With r²SCAN, we obtain for the Sn_Sb defect (next to 1 Al and 3 Ga) in Ga5Al3As6Sb2 (Pm) (substitution level 1/4) an a-axis length of 8.188 Å, a cell length b of 4.060 Å, a c-axis lattice parameter of 12.36 Å, an average bond length at the dopant site (4 nearest neighbors) of 2.610 Å and a lattice volume change on a per-atom basis of -0.020 %.
With r²SCAN, we obtain for the I_Se defect (next to 3 Cr and 1 Mn) in Mn2Cr3AlSe8 (R-3m) (substitution level 1/16) an a-axis length of 7.629 Å, a c-axis lattice parameter of 18.51 Å, an average bond length at the dopant site (4 nearest neighbors) of 2.817 Å and a lattice volume change on a per-atom basis of 2.451 %.
Calculations on the Pd_Ta defect (site 1 of 2) in SrTa4O11 (P6_322) (substitution level 1/8) with r²SCAN yield an a-axis length of 6.248 Å, a c-axis lattice parameter of 12.30 Å, an average bond length at the dopant site (6 nearest neighbors) of 1.966 Å and a lattice volume change on a per-atom basis of -0.944 %.
With r²SCAN, we obtain for the I_Se defect (site 2 of 3) in Cd5Zn2Se3Te4 (R3m) (substitution level 1/9) an a-axis length of 4.461 Å, a c-axis lattice parameter of 76.07 Å, an average bond length at the dopant site (4 nearest neighbors) of 3.002 Å and a lattice volume change on a per-atom basis of 2.342 %.
With HSE06, we obtain for Bi substituting for Ti (5-fold site) in HfTi2GeO8 (Cm) (1 in 6) an a-axis length of 12.33 Å, a cell length b of 3.820 Å, a c-axis lattice parameter of 6.690 Å, an average bond length at the dopant site (5 nearest neighbors) of 2.154 Å and a lattice volume change on a per-atom basis of 3.440 %.
Calculations on Mg3CdZn4O8 (C2) with r²SCAN yield an a-axis length of 7.795 Å, a cell length b of 7.966 Å, a c-axis lattice parameter of 6.609 Å and a cell angle beta (conventional cell) of 90.01 degrees.
With r²SCAN, we obtain for the Ta_Y defect in 3R-YCuO2 (substitution level 1/7) an a-axis length of 3.500 Å, a c-axis lattice parameter of 16.94 Å, an average bond length at the dopant site (6 nearest neighbors) of 2.095 Å and a lattice volume change on a per-atom basis of -2.373 %.
With r²SCAN, we obtain for HfGe2Si3N8 (C2/m) an a-axis length of 10.01 Å, a cell length b of 5.749 Å and a c-axis lattice parameter of 5.782 Å.
With HSE06, we obtain for the Sb_S defect (site 3 of 3) in MgCdSSe (P3m1) (substitution level 1/9) an a-axis length of 4.243 Å, a c-axis lattice parameter of 20.39 Å, an average bond length at the dopant site (4 nearest neighbors) of 2.816 Å and a lattice volume change on a per-atom basis of 2.294 %.
Calculations on Ni2GaS3 (Cc) with r²SCAN yield an a-axis length of 6.336 Å, a cell length b of 10.89 Å and a c-axis lattice parameter of 6.267 Å.
With GGA-PBEsol, we obtain for NaTmS2 (R-3m) an a-axis length of 3.908 Å and a c-axis lattice parameter of 19.60 Å. In experiments on it, a = 3.916, c = 19.767 Å (293 K, diffraction).
With r²SCAN, we obtain for In3GaAs4 (P3m1) an a-axis length of 4.234 Å and a c-axis lattice parameter of 13.96 Å.
With r²SCAN, we obtain for HfTi3Cr3N7 (I4mm) (remark: not the ground state) an a-axis length of 3.023 Å and a c-axis lattice parameter of 29.64 Å.
Calculations on Ga8TeSe3S4 (P1) with r2SCAN+D3(BJ) yield an a-axis length of 3.712 Å, a cell length b of 6.410 Å and a c-axis lattice parameter of 16.50 Å.
With HSE06, we obtain for Sr2SiF8 (C2/m) an a-axis length of 9.721 Å, a cell length b of 7.394 Å, a c-axis lattice parameter of 4.665 Å, a mass density of 3.733 g/cc, an average nearest-neighbor distance of 1.947 Å and a mean nearest-neighbour (NN) distance of silicon for a coordination number of 6 of 1.701 Å.
With r²SCAN, we obtain for the Ge_Al defect (next to 4 P) in Ga3Al2P3Sb2 (R3m) (doped with 25% germanium) an a-axis length of 4.097 Å, a c-axis lattice parameter of 49.25 Å, an average bond length at the dopant site (4 nearest neighbors) of 2.409 Å and a lattice volume change on a per-atom basis of 0.796 %.